First-principles data

- 1T-palladium ditelluride: WC volume 24.5 Å³ per atom [lab value: volume = 23.90 Å³/atom (113 K, diffraction)]
- zinc-blende aluminium phosphide (F-43m), +2% uniaxial strain along [111]: r²SCAN volume 20.7 Å³ per atom
- MoNbSiC (P-6m2): GGA-PBEsol volume 13.1 Å³ per atom
- B1 barium monoxide: GGA-PBEsol volume 20.7 Å³ per atom
- HfZr2C3 (P-3m1): r²SCAN volume 12.9 Å³ per atom
- ScAlN2 (P3m1): AM05 volume 12.3 Å³ per atom
- Lu2VPO8 (I-4m2): GGA-PBEsol volume 12.1 Å³ per atom
- diamond-cubic germanium (Fd-3m): GGA-PBE volume 24.0 Å³ per atom [lab value: volume = 22.64 Å³/atom (298 K, diffraction)]
- rock-salt sodium bromide (Fm-3m): r²SCAN volume 26.0 Å³ per atom [lab value: volume = 26.64 Å³/atom (diffraction)]
- GaBPSb (P3m1), at 6 GPa: r²SCAN volume 18.2 Å³ per atom
- MoWTaP3 (P3m1): GGA-PBEsol volume 14.6 Å³ per atom
- wurtzite zinc(II) selenide (P6_3mc), at 2 GPa: PET-OMat-S (machine-learned potential) volume 22.9 Å³ per atom [lab value: ZnSe (P63mc) at ambient pressure: volume = 22.39 Å³/atom (diffraction)]
- NiAg (P-3m1): PET-OMat-S (machine-learned potential) volume 14.4 Å³ per atom
- ordered Sn0.5Si0.5O2 (I-4): GGA-PBE volume 18.3 Å³ per atom
- fcc copper, at 1.5 GPa: EAM (force field) volume 11.7 Å³ per atom [lab value: Cu (Fm-3m) at ambient pressure: volume = 11.60 Å³/atom (diffraction)]
- rutile zinc difluoride, at 6 GPa: PET-MAD-S 1.6 (machine-learned potential) volume 11.0 Å³ per atom [lab value: ZnF2 (P42/mnm) at ambient pressure: volume = 11.56 Å³/atom (293 K, diffraction)]
- zinc-blende aluminum arsenide (F-43m), +0.75% uniaxial strain along [111]: PET-MAD-S 1.6 (machine-learned potential) volume 23.0 Å³ per atom [lab value: unstrained AlAs (F-43m): volume = 22.67 Å³/atom (diffraction)]
- WSiC2 (P6_3mc): r²SCAN volume 11.6 Å³ per atom
- half-Heusler NiHfSi: r²SCAN volume 15.9 Å³ per atom
- LiH (Fm-3m): LDA volume 7.5 Å³ per atom [lab value: volume = 8.16 Å³/atom (diffraction)]
- hieratite (potassium fluorosilicate): PET-OMat-S (machine-learned potential) volume 15.6 Å³ per atom [lab value: volume = 14.99 Å³/atom (diffraction)]
- Ti (Fm-3m): MACE-MPA-0 (machine-learned potential) volume 17.4 Å³ per atom [lab value: Ti (P63/mmc): volume = 17.66 Å³/atom (diffraction)]
- V (Im-3m), at 8 GPa: PET-OMat-S (machine-learned potential) volume 12.9 Å³ per atom [lab value: V (Im-3m) at ambient pressure: volume = 13.83 Å³/atom (diffraction)]
- beryllium (P6_3/mmc), at 3 GPa: r2SCAN+D4 volume 7.7 Å³ per atom [lab value: Be (P63/mmc) at ambient pressure: volume = 8.11 Å³/atom (diffraction)]
- face-centered cubic iridium, +1.2% uniaxial strain along [001]: PBEsol+SOC volume 14.2 Å³ per atom [lab value: unstrained Ir (Fm-3m): volume = 14.15 Å³/atom (diffraction)]
- PtTiSi (Pnma): GGA-PBEsol volume 14.5 Å³ per atom
- sodium iodide (Fm-3m): LDA volume 30.7 Å³ per atom [lab value: volume = 33.90 Å³/atom (diffraction)]
- Mo2CGe (P-6m2): GGA-PBEsol volume 12.7 Å³ per atom
- ordered ZnS0.5Te0.5 (P3m1): PET-OMat-S (machine-learned potential) volume 24.8 Å³ per atom
- B2 AuY: GGA-PBE volume 23.4 Å³ per atom [lab value: volume = 22.54 Å³/atom (diffraction)]
- LaYO3 (P3m1), at 6 GPa: GGA-PBEsol volume 14.0 Å³ per atom
- Be2C (Fm-3m), at 5 GPa: PET-OMAD-S (machine-learned potential) volume 6.5 Å³ per atom [lab value: Be2C (Fm-3m) at ambient pressure: volume = 6.77 Å³/atom (diffraction)]